Within PBE+D3(BJ), a 2D form of beta-indium(II) selenide (2L) is found to have a calculated minimum direct band gap of 1.182 eV. In the lab, bulk InSe (P63/mmc) shows a band gap of 1.28 eV.